Computed values

[DFT-PBEsol] Mn2SnS4 [Cmmm], (001) in-plane biaxial strain of -1.2%: a-axis length = 7.053 angstrom, b = 10.09 angstrom, c = 3.631 angstrom, density = 4.589 g/cm3, mean nearest-neighbour (NN) spacing = 2.526 angstrom, shortest S–neighbor distance in the first coordination shell = 2.522 angstrom; vs observed: Mn2SnS4 (Cmmm): a = 7.407, b = 10.475, c = 3.667 Å (single crystal, single-crystal and powder X-ray diffraction, on the paper's own axes); unstrained Mn2SnS4 (tetragonal): density 4.15 g/cm³ (calculated from X-ray cell)
[DFT-PBEsol] monoclinic WO3 [P21/c], (001) in-plane biaxial strain of +1%: a-axis length = 7.691 angstrom, b = 7.573 angstrom, c = 7.650 angstrom, density = 6.912 g/cm3, mean nearest-neighbour (NN) spacing = 1.811 angstrom, shortest O–neighbor distance in the first coordination shell = 1.804 angstrom; vs observed: WO3 (monoclinic, P21/c): a = 7.297, b = 7.528, c = 7.68 Å (powder, P21/n setting, XRD Rietveld refinement, on the paper's own axes); unstrained WO3 (monoclinic, P21/c): density 7.2 g/cm³
[rVV10] SnWS2Se2 [Cm]: a-axis length = 13.28 angstrom, b = 3.606 angstrom, c = 6.911 angstrom, density = 6.023 g/cm3, mean nearest-neighbour (NN) spacing = 2.503 angstrom, cell angle beta (conventional cell) = 119.1 degrees
[DFT-PBE] tau-Hf2Ni21B6: a-axis length = 10.56 angstrom
[PBE+U] GdFe4C [P6/mmm]: a-axis length = 5.097 angstrom, c = 6.787 angstrom
[DFT-PBE] CaMgF4 [Cmc21], pressure: 4 GPa: a-axis length = 3.819 angstrom, b = 14.35 angstrom, c = 5.363 angstrom, density = 3.172 g/cm3, mean nearest-neighbour (NN) spacing = 2.011 angstrom, shortest Mg–neighbor distance in the first coordination shell = 1.921 angstrom
[DFT-PBE] In3GaN4 [P3m1], +0.8% uniaxial strain along [0001]: a-axis length = 3.486 angstrom, c = 11.46 angstrom, density = 6.473 g/cm3, mean nearest-neighbour (NN) spacing = 2.101 angstrom, shortest N–neighbor distance in the first coordination shell = 1.958 angstrom, maximum distance from N to its first-shell neighbors = 2.212 angstrom
[DFT-PBE] TiCo [P-6m2]: a-axis length = 2.876 angstrom, c = 3.781 angstrom, density = 6.549 g/cm3, mean nearest-neighbour (NN) spacing = 2.516 angstrom, shortest Co–X distance (X any atom) = 2.516 angstrom
[rev-vdW-DF2] GeBiSb3Te7 [P3m1], (11-20) in-plane biaxial strain of -3%: a-axis length = 4.250 angstrom, c = 23.04 angstrom, density = 6.933 g/cm3, mean nearest-neighbour (NN) spacing = 2.986 angstrom, shortest Bi–neighbor distance in the first coordination shell = 3.030 angstrom, maximum distance from Bi to its first-shell neighbors = 3.248 angstrom
[DFT-PBEsol] SrBaRhO4 [I4mm], (001) in-plane biaxial strain of +1.2%: a-axis length = 3.976 angstrom, c = 12.83 angstrom, density = 6.416 g/cm3, mean nearest-neighbour (NN) spacing = 2.158 angstrom, shortest Sr–neighbor distance in the first coordination shell = 2.541 angstrom, maximum distance from Sr to its first-shell neighbors = 2.818 angstrom
[DFT-r2SCAN] MoHf3N4 [R-3m], pressure: 1.5 GPa: a-axis length = 3.185 angstrom, c = 30.54 angstrom, density = 12.77 g/cm3, mean nearest-neighbour (NN) spacing = 2.223 angstrom, mean bond length between the Mo site and its 6 nearest neighbours = 2.227 angstrom
[rev-vdW-DF2] CoZrH3 [Cmcm], in the ferromagnetic phase: a-axis length = 3.521 angstrom, b = 10.35 angstrom, c = 4.270 angstrom, density = 6.535 g/cm3, mean nearest-neighbour (NN) spacing = 1.742 angstrom; vs observed: CoZrH3 (Cmcm): a = 3.527, b = 10.463, c = 4.343 Å (powder, 298 K, diffraction, on the paper's own axes), density 6.5 g/cm³
[DFT-r2SCAN] Ba2PbTiO6 [Pmm2], -1.2% uniaxial strain parallel to [100]: a-axis length = 4.104 angstrom, b = 8.246 angstrom, c = 4.256 angstrom, density = 7.214 g/cm3, mean nearest-neighbour (NN) spacing = 2.147 angstrom, shortest Pb–neighbor distance in the first coordination shell = 2.052 angstrom
[DFT-r2SCAN] Th2Sn3Bi3 [R-3m], +1.5% uniaxial strain along [0001]: a-axis length = 6.836 angstrom, c = 17.06 angstrom, density = 10.44 g/cm3, mean nearest-neighbour (NN) spacing = 3.418 angstrom, shortest Bi–neighbor distance in the first coordination shell = 3.418 angstrom, maximum distance from Bi to its first-shell neighbors = 3.460 angstrom
[DFT-PBEsol] PtCu5Sn6 [C2/m], +1% biaxial strain in the (001) plane: a-axis length = 12.55 angstrom, b = 4.160 angstrom, c = 8.642 angstrom, density = 9.018 g/cm3, mean nearest-neighbour (NN) spacing = 2.590 angstrom, shortest Sn–neighbor distance in the first coordination shell = 2.647 angstrom
[DFT-PBEsol] Ta2O5 [Cmmm], started as Cmmm: a-axis length = 3.845 angstrom, b = 13.02 angstrom, c = 3.865 angstrom, density = 7.584 g/cm3, mean nearest-neighbour (NN) spacing = 1.936 angstrom, shortest Ta–X distance (X any atom) = 1.903 angstrom; vs observed: Ta2O5 (phase not stated): density 7.8 g/cm³
[DFT-PBEsol] ordered CoNiGe0.75Si1.25 [Pm]: a-axis length = 5.797 angstrom, b = 3.142 angstrom, c = 10.59 angstrom, density = 7.136 g/cm3, mean nearest-neighbour (NN) spacing = 2.278 angstrom, cell angle beta (conventional cell) = 90.17 degrees
[DFT-PBEsol] alpha-PbO2-type SnO2 [Pbcn], -2% biaxial strain in the (010) plane: a-axis length = 4.653 angstrom, b = 5.878 angstrom, c = 5.149 angstrom, density = 7.109 g/cm3, mean nearest-neighbour (NN) spacing = 2.032 angstrom, shortest O–neighbor distance in the first coordination shell = 2.032 angstrom; vs observed: SnO2 (Pbcn): a = 4.714, b = 5.727, c = 5.214 Å (powder, X-ray diffraction, on the paper's own axes); unstrained SnO2 (cassiterite, tetragonal, P42/mnm): density 6.992 g/cm³ (X-ray)
[DFT-PBE] BiSb3S6, sheet, +0.5% uniaxial strain in its plane, at right angles to a shortest lattice vector: a-axis length = 3.863 angstrom, b = 20.53 angstrom, mean nearest-neighbour (NN) spacing = 2.515 angstrom, thickness excluding van der Waals radii = 6.059 angstrom, shortest Sb–neighbor distance in the first coordination shell = 2.439 angstrom, maximum distance from Sb to its first-shell neighbors = 2.888 angstrom
[DFT-PBE] Nb2WCN2 [P3m1], -0.8% uniaxial strain parallel to [0001]: a-axis length = 2.953 angstrom, c = 8.571 angstrom, density = 10.51 g/cm3, mean nearest-neighbour (NN) spacing = 2.202 angstrom, shortest Nb–neighbor distance in the first coordination shell = 2.210 angstrom, maximum distance from Nb to its first-shell neighbors = 2.271 angstrom
[rev-vdW-DF2] NbWTe4 [P-6m2], -1% uniaxial strain along [1-100]: a-axis length = 3.576 angstrom, c = 13.93 angstrom, density = 8.419 g/cm3, mean nearest-neighbour (NN) spacing = 2.763 angstrom, shortest Nb–neighbor distance in the first coordination shell = 2.786 angstrom, maximum distance from Nb to its first-shell neighbors = 2.794 angstrom
[r2SCAN+D3(BJ)] AlB3N2P2 [Cm]: a-axis length = 15.68 angstrom, b = 2.518 angstrom, c = 5.143 angstrom, density = 2.567 g/cm3, mean nearest-neighbour (NN) spacing = 1.626 angstrom, cell angle beta (conventional cell) = 107.8 degrees
[DFT-PBEsol] ordered In0.4Ga0.6N [R3m]: a-axis length = 3.313 angstrom, c = 40.97 angstrom, density = 6.508 g/cm3, mean nearest-neighbour (NN) spacing = 1.991 angstrom, shortest Ga–neighbor distance in the first coordination shell = 1.917 angstrom, maximum distance from Ga to its first-shell neighbors = 2.009 angstrom
[DFT-PBE] TiWO5 [I4mm], pressure: 6 GPa: a-axis length = 5.134 angstrom, c = 8.969 angstrom, density = 4.379 g/cm3, mean nearest-neighbour (NN) spacing = 1.834 angstrom, shortest Ti–neighbor distance in the first coordination shell = 1.839 angstrom, maximum distance from Ti to its first-shell neighbors = 1.875 angstrom